Benchmark for HoRhSn (P-62m)

Volume
- calculated, DFT (PBE): 21.02 Å³/atom
- calculated, r2SCAN meta-GGA: 20.57 Å³/atom
- lab: 20.66 Å³/atom (diffraction)